Simulation summary

compound  symmetry  system  observed  functional  remark  calculated maximum gap around the Fermi energy [eV]  calculated E_LUMO − E_HOMO [eV]
germanium(IV) nitride  I-43d, cubic  O atom occupying a N lattice site (O_{N}), 12.5% O doping  -  rSCAN  -  1.280  0.000
PbCdSe2  R-3m, rhombohedral  Bi atom occupying a Pb lattice site (Bi_{Pb}), 1 out of 7  -  PBE  -  0.446  0.000
Be3CS  P3m1, trigonal  neutral O interstitial (O_{i}), -1.2% biaxial strain in the (0001) plane of the ordered structure, 35-atom supercell  -  PBE0@PBE  -  3.344  3.344
ZnPS3  C2/m, monoclinic  Cl atom occupying a S lattice site (Cl_{S}) (site 1 of 2), 1 out of 18  ZnPS3 (C2/m): optical gap = 3.3 eV (taking the gap as direct, at room temperature, from a Tauc plot of absorption, on a single crystal)  LDA  doubtful: the moment doesn't fit the electron count, so bands are partly filled on this k-mesh  0.810  0.000